Simulation summary

PET-MAD-S 1.6 (machine-learned potential) predicts that TiW in Cmmm has a V/N of 16.1 Å3/atom.
PET-OMAD-S (machine-learned potential) predicts that ordered Ba<sub>1.5</sub>Sr<sub>0.5</sub>ZrNbO<sub>6</sub> in No. 107 ([001] axis strained uniaxially by +0.5%) has a V/N of 14.0 Å3/atom.
SevenNet-0 (machine-learned potential) predicts that zinc-blende CdTe in F-43m has a V/N of 36.4 Å3/atom. Experiment gives it a volume of 34.01 Å³/atom (diffraction).
PBE gives cubic perovskite SrTaO3 in Pm-3m a V/N of 13.4 Å3/atom.
PBEsol gives TaNbAs2P2 in Cm (+3% uniaxial strain along [001]) a V/N of 16.9 Å3/atom.
MACE-MPA-0 (machine-learned potential) predicts that GaSr<sub>2</sub>SbO<sub>6</sub> in No. 127 has a V/N of 12.7 Å3/atom.
GFN1-xTB (tight binding) gives ordered W<sub>0.25</sub>Mo<sub>0.75</sub>S<sub>0.75</sub>Se<sub>1.25</sub> in No. 156 (-1.2% biaxial strain parallel to (0001)) (remark: doubtful: it relaxed to a cell whose proportions differ from the given one's by over 8%) a V/N of 18.4 Å3/atom.
LDA predicts that GeSc2Se2Te2 in I-4m2 (+0.8% biaxial strain in the (001) plane) has a V/N of 25.3 Å3/atom.
r²SCAN gives HfAl<sub>2</sub>CaO<sub>6</sub> in No. 123 a V/N of 9.6 Å3/atom.
SevenNet-0 (machine-learned potential) predicts that FeSc<sub>3</sub>C<sub>4</sub> in No. 71 has a V/N of 11.2 Å3/atom. Measurements on it find a volume of 11.16 Å³/atom (293 K, diffraction).
PET-OMat-S (machine-learned potential) gives ordered CdS<sub>0.5</sub>Se<sub>0.5</sub> in No. 156 (+1.6% biaxial strain parallel to (10-10)) a V/N of 28.4 Å3/atom.
GFN1-xTB (tight binding) predicts that ordered AlP<sub>0.5</sub>As<sub>0.5</sub> in No. 8 has a V/N of 21.4 Å3/atom.
r²SCAN gives Ta3Si5C8 in P-4 a V/N of 11.8 Å3/atom.
rigid-ion Morse (force field) predicts that ScZnAlO4 in R3m (-1.5% biaxial strain in the (0001) plane) has a V/N of 10.5 Å3/atom.
MACE-MPA-0 (machine-learned potential) gives FeMoB<sub>8</sub> in No. 12 ([010] axis strained uniaxially by -1.5%) a V/N of 7.8 Å3/atom.
PBEsol gives NdLaNa<sub>2</sub>O<sub>4</sub> in No. 119 ([110] axis strained uniaxially by +1%) a V/N of 15.5 Å3/atom.
vdW-DF-C09 predicts that cubic barium difluoride in No. 225 has a V/N of 19.0 Å3/atom. Measurements on BaF2 (Fm-3m) find a volume of 19.86 Å³/atom (diffraction).
PBE predicts that ordered Ta<sub>0.5</sub>Nb<sub>0.5</sub>C in No. 187 has a V/N of 13.3 Å3/atom.
PET-OMAD-S (machine-learned potential) predicts that In<sub>3</sub>Sc<sub>4</sub>N<sub>7</sub> in No. 166 (R-3m chemical order, 14% hetero-pairs) has a V/N of 11.7 Å3/atom.
PW91 gives InTe<sub>2</sub> in No. 164 (+1% biaxial strain parallel to (001)) a V/N of 31.8 Å3/atom.
PET-OMAD-S (machine-learned potential) gives Li<sub>2</sub>SbNbO<sub>6</sub> in No. 148 a V/N of 10.5 Å3/atom.
r²SCAN gives BiMg<sub>2</sub> in No. 191 a V/N of 25.9 Å3/atom.
PBEsol predicts that CrWNb<sub>2</sub>N<sub>4</sub> in No. 38 has a V/N of 9.9 Å3/atom.
LDA predicts that stannite-type copper cadmium tin selenide (+0.5% biaxial strain parallel to (001)) has a V/N of 23.6 Å3/atom. As measured, unstrained Cu2CdSnSe4 (I-42m) has a volume of 24.26 Å³/atom (diffraction).
PET-OMat-S (machine-learned potential) gives Ti<sub>4</sub>WC<sub>5</sub> in No. 166 (-1.5% biaxial strain parallel to (0001)) a V/N of 10.0 Å3/atom.
MACE-MPA-0 (machine-learned potential) gives Y<sub>2</sub>AuAgO<sub>4</sub> in No. 187 a V/N of 17.2 Å3/atom.
r2SCAN+rVV10 predicts that MoW<sub>6</sub> in No. 69 ([010] axis strained uniaxially by +0.75%) has a V/N of 15.7 Å3/atom.
rev-vdW-DF2 predicts that ordered Hf<sub>0.25</sub>Zr<sub>0.75</sub>O<sub>2</sub> in No. 115 (-0.8% biaxial strain parallel to (001)) has a V/N of 11.1 Å3/atom.
PBE+D3 predicts that AlBNSb in No. 187 has a V/N of 18.1 Å3/atom.
vdW-DF-cx predicts that CoRh in No. 166 has a V/N of 12.3 Å3/atom.
PET-MAD-S 1.6 (machine-learned potential) predicts that Sn4As3 in R-3m (+2.4% uniaxial strain along [1-100]) has a V/N of 25.8 Å3/atom. Experiment gives unstrained Sn4As3 (R-3m) a volume of 24.76 Å³/atom (diffraction).
PET-OMat-S (machine-learned potential) gives ordered Hg<sub>0.5</sub>Zn<sub>0.5</sub>S<sub>0.75</sub>Se<sub>0.25</sub> in No. 156 a V/N of 24.3 Å3/atom.